{"compound": "manganese monoarsenide (MnAs)", "space_group": "#62", "method": "LDA", "magnetic moment per atom [Bohr magnetons per atom]": 0.76, "measured": "MnAs (hexagonal NiAs-type, P63/mmc): saturation moment per atom = 1.7 μB (single crystal, 0 K, magnetization)"}
{"compound": "AuCu5Sn6", "space_group": "C2/m", "system": "+3% biaxial strain in the (010) plane", "method": "PBE", "electronic density of states near the Fermi level (within about 0.4 eV) [states/eV per atom]": 0.395, "strain energy [meV/atom]": 10.79, "avg. in-plane stress (+ = tension) [GPa]": 2.831}
{"compound": "HfGeSiO6", "space_group": "P2", "method": "rSCAN", "remark": "doubtful", "orientationally averaged effective hole mass (harmonic average) [m_e]": 2.551}
{"compound": "calcium strontium titanium oxide (CaSrTi2O6)", "space_group": "#25", "system": "+0.75% [100] uniaxial strain", "method": "rigid-ion Morse (force field)", "remark": "doubtful", "strain energy [meV/atom]": 0.387, "uniaxial normal stress (compression negative) [GPa]": 1.390}